Q: What does LDA give for Pb1 Pt1 Ti1 (F$\bar{4}$3m)?
A: The computed VBM–CBM gap is 0.76 eV.

Task: estimate the PBEsol result for Ca1 Cs2 Mn2 Te4 (C2/m).
Answer: total magnetic moment per atom 0.00 μ_B/atom

Q: What does SCAN+rVV10 give for In1 Nb1 Pt2 (P4/mmm)?
A: The average volume per atom is 16.4 Å³ per atom.

Task: estimate the r2SCAN+SOC result for Ag1 Ba4 Li3 Pd4 Zn4 (R3m).
Answer: density of states within about 0.4 eV of the Fermi energy 0.496 states/eV per atom

Task: estimate the LDA result for Co1 Fe2 Ni2 Pt1 (P4mm).
Answer: total magnetic moment per atom 1.36 μ_B/atom

Q: What does LAK give for Fe2PtPdNi4 (Pmm2) (remark: doubtful: it includes the strain energy of another functional's geometry)?
A: The heat of formation is -0.15 eV atom⁻¹.

Task: estimate the GW (G0W0@r2SCAN) result for CaAl2S4 (I422) (+0.8% uniaxial strain along [100]).
Answer: computed VBM–CBM gap 5.45 eV
Experimentally, unstrained CaAl2S4 (Fddd) has a band gap of 4.83 eV (single crystal, 13 K, optical absorption).

Task: estimate the rMS-RPBEl result for Cd1 S1 Sn1 Te1 (P2$_1$/m) (remark: doubtful: it includes the strain energy of another functional's geometry).
Answer: heat of formation -0.25 eV atom⁻¹

Task: estimate the PBEsol result for Na4 O5 Te1 (I4) (biaxially strained by +1% in the (110) plane, cell otherwise fixed).
Answer: electron band mass 0.46 m_0

Task: estimate the PET-OMat-S (machine-learned potential) result for Au1 Pd2 Sn2 (Pmma).
Answer: average volume per atom 19.6 Å³ per atom

Task: estimate the HSE06 result for NaNdSe2 (R-3m).
Answer: computed VBM–CBM gap 2.52 eV

Task: estimate the HSE06 result for Mn4 Pb1 Sc4 Si3 (I4mm) (spin-restricted).
Answer: average volume per atom 16.5 Å³ per atom